{"compound": "MgSiO3 (magnesium metasilicate)", "space_group": "Cm", "system": "under 10 GPa pressure", "method": "DFT (PBEsol)", "mean electron effective mass [m_e]": 0.39}
{"compound": "CdMg2ZnS3Se", "space_group": "Cm", "method": "GW (G₀W₀@PBE)", "calculated band gap [eV]": 3.21}
{"compound": "ZrGeSi4N8", "space_group": "Pm", "system": "-1.2% biaxial strain in the (001) plane", "method": "DFT (PBE)", "energy relative to the unstrained cell [meV/atom]": 3.766, "mean in-plane stress, positive in tension [GPa]": -4.088}
{"compound": "B2NP", "space_group": "P3m1", "method": "rVV10", "formation energy [eV/atom]": -0.27}
{"compound": "HfTi3VN5", "space_group": "R3m", "method": "r2SCAN meta-GGA", "calculated band gap [eV]": 0.00}
{"compound": "InGaO3", "space_group": "R32", "method": "PET-OMat-S (machine-learned potential)", "volume [Å³/atom]": 11.6, "expt.": "InGaO3 (P63/mmc): volume 11.42 Å³/atom (diffraction)"}
{"compound": "Ba3Fe2WO9", "space_group": "P6_3mc", "method": "PBE+U", "volume [Å³/atom]": 14.1}
{"compound": "Sr2HfZrO6", "space_group": "Fm-3m", "method": "optB88-vdW", "calculated smallest direct gap [eV]": 3.610}
{"compound": "rocksalt calcium telluride", "method": "DFT-LDA", "calculated smallest direct gap [eV]": 2.470}
{"compound": "MgSiN2 (magnesium silicon nitride)", "space_group": "R3m", "system": "-1.5% equibiaxial strain in (0001)", "method": "AM05", "remark": "doubtful", "hole mass (harmonic mean over directions) [m_e]": 0.850}
{"compound": "CrOsO6", "space_group": "P4/mbm", "method": "WC", "density of states within about 0.4 eV of the Fermi level [states/eV per atom]": 0.429}
{"compound": "KLaSn2O6", "space_group": "I-42m", "system": "(001) plane strained biaxially by -2.25%, remaining dimensions unchanged", "method": "MACE-MPA-0 (machine-learned potential)", "energy relative to the unstrained cell [meV/atom]": 14.43, "mean in-plane stress, positive in tension [GPa]": -8.080}
{"compound": "RuSn2", "space_group": "I4/mcm", "system": "under 20 GPa pressure", "method": "DFT (PBEsol)", "volume [Å³/atom]": 17.2, "expt.": "RuSn2 (I4/mcm) at ambient pressure: volume 19.37 Å³/atom (diffraction)"}
{"compound": "Pb2AlNbO6", "space_group": "P4/mmm", "method": "PET-MAD-S 1.6 (machine-learned potential)", "volume [Å³/atom]": 12.2}
{"compound": "FeCrSiGe", "space_group": "P2_1", "system": "+1% equibiaxial strain in (100)", "method": "DFT-LDA", "density of states within about 0.2 eV of the Fermi level [states/eV per atom]": 0.828, "spin polarisation near the Fermi level [%]": -26.58, "largest spin moment on one atom [μB]": 0.895}
{"compound": "Cs2PdC2", "space_group": "P-3m1", "system": "under 1 GPa pressure", "method": "PET-OMat-S (machine-learned potential)", "volume [Å³/atom]": 29.2, "expt.": "Cs2PdC2 (P-3m1) at ambient pressure: volume 29.02 Å³/atom (diffraction)"}